Simulation summary

Crystal & Space group & System & Theory & Remark & Result & experiment \\
\hline
Li$_2$RuIn & F$\bar{4}$3m & - & rSCAN & - & E$_f$ 0.0 eV atom⁻¹ & - \\
Mg$_3$BN$_3$ & P4/mmm & +2.4% strain along [001], no Poisson relaxation & DFT-LDA & - & strain energy E$_s$ 4.965 meV per atom; longitudinal stress in uniaxial tension (+) or compression (−) 6.407 GPa & - \\
BaAs$_2$B$_2$O$_7$ & R32 & - & r²SCAN & - & average volume per atom 13 Å^3/atom & - \\
A15 Ta$_3$Au & - & -1% (001) biaxial strain & TM & - & average volume per atom 17 Å^3/atom & unstrained Ta3Au (Pm-3n): volume 17.78 Å³/atom (diffraction) \\
PdNi$_2$InSb & P3m1 & - & HISS & without LO-TO splitting & highest Γ-point phonon frequency 281 cm⁻¹ & - \\
C & Fd$\bar{3}$m & +2.4% (110) biaxial strain & DFT-LDA & - & average volume per atom 6 Å^3/atom & unstrained C (Fd-3m): volume 5.67 Å³/atom (293 K, diffraction) \\
chalcopyrite ZnGeAs2 & I-42d & +3.6% biaxial strain in the (110) plane & LC-ωPBE & - & theoretical band-gap energy 5.0 eV & unstrained ZnGeAs2 (chalcopyrite, I-42d): band gap 1.15 eV (at Γ) \\
Au$_9$InSb$_2$ & P$\bar{3}$m1 & - & SOGGA11 & - & theoretical band-gap energy 0.0 eV & - \\